KGd(CO3)2 (Pmc21) was studied in PBEsol ΔSCF, scaled to measurement, where its estimated energy of Ce³⁺'s lowest 4f-5d absorption equals 3.59 eV. Within r²SCAN+rVV10, Zr3GaO (Cmcm) is found to have a shear modulus of 80 GPa and a Young's modulus of 204 GPa. HgIn4Se3 (Pmn21) was studied in r²SCAN+rVV10, where its net magnetic moment equals 0.0 μB/atom. Within r2SCAN meta-GGA, Pt2BiSb (P-6m2, No. 187) is found to have a shear modulus of 30 GPa and a Young's modulus of 84 GPa. BiSbTe3 (R3m, No. 160) was studied in rev-vdW-DF2, where its density equals 6.93 g/cm³ and its energy above competing phases equals 7 meV/atom. Within r²SCAN+rVV10, Hg2CdTeSe2 (Imm2, No. 44) is found to have a density of 7.20 g/cm³, an energy above competing phases of 42 meV/atom and a cohesive energy of 2.13 eV/atom. Rh7Bi4S4 (C2/m, No. 12) was studied in r²SCAN+rVV10, where its volume equals 19 Å³/atom. SrWN3 (P1) was studied in r2SCAN meta-GGA, where its density equals 7.25 g/cm³, its energy above competing phases equals 51 meV/atom and its cohesive energy equals 5.65 eV/atom. Within r2SCAN meta-GGA, WRh7 (Fm-3m, No. 225) is found to have an elongation of the equilibrium shape of 1, a flatness of the equilibrium shape of 1, a share of the equilibrium shape on its main form of face of 56 %, a mean surface energy of the equilibrium shape of 2.50 J/m², a formation energy of a 5 nm particle of 0.166 eV per atom and a sphericity of the equilibrium shape of 0.95. Within r2SCAN meta-GGA, Ca3Si2P4 (P21/c) is found to have a net magnetic moment of 0.0 μB/atom. Ta6W3Re (P21/m, No. 11) was studied in r2SCAN meta-GGA, where its density equals 17.94 g/cm³, its energy above competing phases equals 23 meV/atom, its cohesive energy equals 8.08 eV/atom and its states at Fermi level equals 0.74 per eV per atom. CaRu (Pm-3m) (no spin) was studied in r2SCAN meta-GGA, where its volume equals 20 Å³/atom.